Simulation summary

Fe6O7 (R3) was studied in r2SCAN+U, where its formation energy equals -1.48 eV atom⁻¹.
Within r²SCAN, Y6Fe7Al5 (R-3m) is found to have an average volume per atom of 18.3 Å³/atom.
Au1 Cu1 I2 (Cmme, orthorhombic) was studied in r2SCAN+D3, where its theoretical density equals 7.33 g/cc and its energy relative to competing phases equals 12 meV atom⁻¹.
Within r²SCAN, PuAsS (P4/nmm) is found to have a calculated band gap of 0.00 eV.
Within r²SCAN, 2H-SrNiO3 is found to have a calculated minimum vertical gap between the valence and conduction bands of 1.85 eV.
Within r²SCAN, Lu2 O4 Sb1 Zr1 (P4/mmm, tetragonal) is found to have a magnetization M of 0.00 μB/atom.
Au1 Br1 Cl2 Cs1 (I4/mmm, tetragonal) was studied in HSEsol, where its average volume per atom equals 31.7 Å³/atom.
Within r²SCAN, ScMg5Cu3 (C222) is found to have a formation energy of -0.10 eV atom⁻¹.
Within r²SCAN, TlCdF3 (P3m1) is found to have a formation energy of -2.18 eV atom⁻¹.
Co1 F6 Li1 Rb2 (R-3m, rhombohedral) was studied in r2SCAN+U (remark: the magnetic order is undecided), where its magnetization M equals 0.00 μB/atom.
Cl4 W1 (P-1, triclinic) was studied in r2SCAN+U+rVV10, where its formation energy equals -0.98 eV atom⁻¹. Measurements on Cl4 W1 (C2/m) find a formation enthalpy of -443.1 kJ/mol (298 K).
Fe2 Mn1 Si1 (P4/mmm, tetragonal) was studied in r²SCAN, where its maximum atomic magnetic moment μ_max equals 2.70 μB, its saturation magnetization equals 1.81 T, its magnitude of the spin polarization at the Fermi level equals 25 % and its FM stabilisation energy against the most favourable competing order equals 58 meV per magnetic atom. When Fe2 Mn1 Si1 (Fm-3m) is measured, the saturation moment per atom is 0.4625 μB (2 K, spontaneous magnetization).
Within r2SCAN+U, K2 Ni1 O3 (Pnma, orthorhombic) is found to have a calculated band gap of 1.87 eV.
Within GGA-PBE, Nd1 O6 Sr1 Ti2 (Pmn21, orthorhombic) (remark: 4f moments left out) is found to have a magnetization M of 0.00 μB/atom.
Within r²SCAN, B1 Cs4 I3 Se2 (P4/mmm, tetragonal) is found to have a magnetization M of 0.00 μB/atom.
F3 Li1 Pb1 (P4mm, tetragonal) was studied in HSE, where its calculated band gap equals 5.19 eV.